At the RPBE level, CoCu (#59) shows a volume of 11.9 Å³/atom. At the MACE-MPA-0 (machine-learned potential) level, Ta₂NbN₃ (#187) (ε_[11̄00] = -1.6%, uniaxial) shows a volume of 10.8 Å³/atom. According to LDA, Ca₂P (#166) (biaxially strained by -1.5% in the (0001) plane) has a volume of 31.8 Å³/atom. In experiments on Ti (P63/mmc), the volume is 17.64 Å³/atom (diffraction). At the EAM (force field) level, fcc titanium shows a volume of 17.9 Å³/atom. At the PBEsol level, Cu₄CoPtNi₂ (#123) shows a volume of 11.5 Å³/atom. According to r2SCAN, Sr2ZrHfO6 (P4/mmm) has a volume of 14.1 Å³/atom. According to revPBE+D3(BJ), LaNaO2 (R-3m) (at 10 GPa) has a volume of 17.9 Å³/atom. At the PBEsol level, Sc₅In₂N₇ (#12) shows a volume of 11.6 Å³/atom. When Li2BeSiO4 (Pc) is measured, the volume is 8.88 Å³/atom (diffraction). According to PBE+D3(BJ), beta-lithium beryllium silicate has a volume of 8.8 Å³/atom. According to MACE-MPA-0 (machine-learned potential), In₄Al₄As₇Sb (#6) (biaxially strained by +0.5% in the (001) plane) has a volume of 27.1 Å³/atom. At the PBE level, Cs₂TeSe₂ (#36) (ε_[010] = -0.8%, uniaxial) shows a volume of 41.1 Å³/atom. At the PBEsol level, HfZrCu (I4mm) shows a volume of 18.4 Å³/atom. At the PBEsol level, ZrSi₂O₆ (#21) (biaxially strained by -3% in the (100) plane) shows a volume of 16.6 Å³/atom. According to PBE, RbLi₃O₂ (#164) has a volume of 21.0 Å³/atom. According to PET-OMat-S (machine-learned potential), Fe₂CoNi (#99) has a volume of 11.4 Å³/atom. Measurements on Ag2O (Pn-3m) find a volume of 17.98 Å³/atom (diffraction). According to PET-MAD-S 1.6 (machine-learned potential), cubic Ag2O (Pn-3m) has a volume of 18.0 Å³/atom. At the PBEsol level, Au2AlSn (P-6m2) (-2.25% uniaxial strain along [0001]) shows a volume of 20.1 Å³/atom. Experiment gives unstrained La2O3 (Ia-3) a volume of 18.62 Å³/atom (diffraction). According to PBEsol, hexagonal La2O3 (P-3m1) (-3% biaxial strain in the (11-20) plane) has a volume of 15.5 Å³/atom. In experiments on ZrC (Fm-3m), the volume is 12.98 Å³/atom (298 K, diffraction). According to PBE, zinc-blende ZrC (F-43m) has a volume of 16.5 Å³/atom. According to LDA, LaAgO₂ (#166) has a volume of 18.7 Å³/atom. According to PBE, InSc₂N₃ (#164) has a volume of 12.0 Å³/atom. Measurements on unstrained AlOCl (Pmmn) find a volume of 16.71 Å³/atom (diffraction). At the MACE-MPA-0+D3(BJ) (machine-learned potential) level, aluminum oxychloride (AlOCl) (#59) (ε_[100] = +1%, uniaxial) shows a volume of 15.6 Å³/atom. In experiments on V2O5 (Pmmn) at ambient pressure, the volume is 12.91 Å³/atom (diffraction). According to SevenNet-l3i5 (machine-learned potential), V2O5 (I4/mmm) (at 1.5 GPa) has a volume of 16.0 Å³/atom. According to PBEsol, SnCd₂Se₃ (#139) has a volume of 23.6 Å³/atom.